First-principles data

## B1 YSb
DFT (r2SCAN) results
Poisson's ratio (Hill): 0.241
vL (polycrystal): 4.470 km s⁻¹
transverse elastic wave velocity in the polycrystal: 2.611 km s⁻¹
Debye temperature from elastic constants: 277.5 K

## PbAlAu2O4 (P-6m2), ε_biax = +3% in the (0001) plane, all other strains zero
DFT-PBE results
average nearest-neighbour interatomic distance: 2.108 angstrom
minimum first-shell coordination distance d_min of Al: 2.085 angstrom
maximum first-shell bond length around aluminum: 2.086 angstrom

## ScIn3O6 (R-3), R-3-type order, 12% pairs of dissimilar atoms
DFT-PBEsol results
mean atomic volume: 12 Å³/atom

## ZnV3ScO8 (Cc)
DFT (r2SCAN) results
magnetization M: 0.0 μB/atom

## B2 ZnCu
DFT (LDA) results
mean atomic volume: 12 Å³/atom
experimental value: volume = 12.77 Å³/atom (diffraction)

## CaMn2F8 (I422)
PBE+U results
largest atomic spin magnetic moment: 3.840 μB

## corundum (Al2O3), -2.4% biaxial strain parallel to (0001)
DFT-PBE results
lowest zone-centre optic mode frequency (negative when imaginary): 299.9 1/cm
orientationally averaged electronic relative permittivity εr,∞: 3.212
experimental value: unstrained Al2O3 (R-3c): electronic permittivity = 3.1 (single crystal, 300 K)

## Fe7Sn4 (P-6m2)
WC results
density of states within about 0.4 eV of the Fermi energy: 0.914 states/eV per atom
spin polarisation in the vicinity of the Fermi level: -48.18 %
largest atomic spin magnetic moment: 2.466 μB

## WNbS2Te2 (P3m1), [1-100] axis strained by +1%, remaining dimensions unchanged
PBE+D3(BJ) results
average nearest-neighbour interatomic distance: 2.548 angstrom
minimum first-shell coordination distance d_min of Nb: 2.443 angstrom
maximum first-shell bond length around niobium: 2.452 angstrom

## Ga3PAsSb (Imm2), -1.2% uniaxial deformation along [001]
PBE+D3 results
me*: 0.05 m_0

## w-BN (P63mc)
DFT-PBEsol results
remark: without LO-TO splitting
ω_max(Γ): 1116 1/cm
experimental value: BN (hexagonal, AA' stacking, P63/mmc): highest zone-centre phonon = 1366 cm⁻¹ (Raman spectroscopy)

## NbTiN2 (C2/m), +1.5% uniaxial deformation along [010]
rSCAN results
density of states within about 0.2 eV of the Fermi energy: 0.390 states/eV per atom
energy relative to the unstrained structure: 2.418 meV atom⁻¹
uniaxial stress σ (positive in tension): 5.582 GPa

## Al2NiRu (P4/mmm)
revPBE results
remark: doubtful: it includes the strain energy of another functional's geometry
ΔEf: -0.7 eV atom⁻¹

## ordered Ga0.375Al0.625N (P3m1), P3m1-type order, 38% pairs of dissimilar atoms
HSE06@PBE results
theoretical band gap: 4.4 eV

## Hg4CsAs3 (P4/mmm)
PET-OMat-S (machine-learned potential) results
mean atomic volume: 29 Å³/atom

## HfZr3O8 (Pmm2)
r2SCAN0 results
theoretical band gap: 7.0 eV

## MoTi (Cmmm)
optB88-vdW results
bulk modulus B: 180 GPa

## Li2CdSnSi2 (R3m)
DFT (r2SCAN) results
remark: doubtful: it includes the strain energy of another functional's geometry
ΔEf: -0.1 eV atom⁻¹

## ZrHfSr2O6 (Pmm2)
DFT-PBE results
theoretical direct gap Eg,dir: 3.885 eV

## ZrLaNO2 (Pmma)
MACE-MPA-0+D3(BJ) (machine-learned potential) results
ΔEf: -2.8 eV atom⁻¹

## beta-quartz SiO2
non-SCC DFTB (tight binding) results
ΔE relative to C2221: -2.91 meV atom⁻¹

## ordered Ge0.3Si0.7 (R3m), +0.8% biaxial strain parallel to (010)
Tersoff (force field) results
energy relative to the unstrained structure: 1.585 meV atom⁻¹
avg. in-plane stress (+ = tension): 1.505 GPa

## Co2CaO4 (Cmcm), -1.5% biaxial strain parallel to (001)
DFT (r2SCAN) results
theoretical band gap: 0.9 eV

## ordered Ge0.5Sn2.5N4 (Pm), +2% biaxial strain parallel to (001)
MACE-MPA-0 (machine-learned potential) results
mean atomic volume: 17 Å³/atom